Calculated properties

PBEsol run on BSbO4 in I-4, (100) face, 9.6 Å slab finished: electron affinity = 4.20 eV
HSE06@PBE run on Li2NbBiO6 in R-3, (11-20) face, 10.4 Å slab finished: electron affinity = 6.00 eV
HSE06@PBE run on InAl2As3 in I-4m2, (100) surface, 4.1 Å film finished: electron affinity = 3.44 eV
PBEsol+D3(BJ) run on diamond cubic Sn, (311) face, H-passivated thin film, t = 10.0 Å finished: electron affinity = 4.39 eV
HSE06@PBE run on alpha-SnSe in Pnma, sheet, 3L (remark: doubtful: the step to a band edge, which was taken from another method's bands, may not hold here) finished: electron affinity = 3.44 eV; vs experiment: SnSe (orthorhombic (GeS-type, Pnma)): electron affinity 4.03 eV ((100) face, photoemission plus optical absorption)
PBE0@PBE run on wurtzite-derived MgGeN2, (010) face, 13.3 Å slab finished: electron affinity = 2.55 eV
r2SCAN run on ordered In0.75Ga0.25N in R3m, (11-20) face, 8.6 Å slab finished: electron affinity = 4.66 eV
HSE06@PBE run on SiGeC2 in P-4m2, (100) surface, 11.0 Å film, hydrogen-capped finished: electron affinity = 2.46 eV
PBE run on monoclinic GaAlO3 in C2/m, (100) surface, 17.5 Å film finished: electron affinity = 3.58 eV
r2SCAN+D3(BJ) run on rock-salt ScN in Fm-3m, (001) surface, 6.8 Å film finished: electron affinity = 3.07 eV
HSE06@PBE run on CdZnO2 in Pmn21, (100) surface, 6.8 Å film finished: electron affinity = 4.83 eV
revPBE run on In2Ga4Se3Te2S, sheet (remark: doubtful) finished: electron affinity = 3.59 eV
PBEsol run on ordered HgSe0.5Te0.5 in R3m, (11-20) face, 6.7 Å slab finished: electron affinity = 4.41 eV
PBE+D3(BJ) run on MnS2 in P-1, sheet, 1-layer slab finished: electron affinity = 5.08 eV
LDA run on BSb in Fmm2, sheet, 1-layer slab finished: electron affinity = 4.44 eV
PBEsol run on ordered Ga0.8Al0.2Bi in Imm2, (100) face, 4.5 Å slab finished: electron affinity = 3.78 eV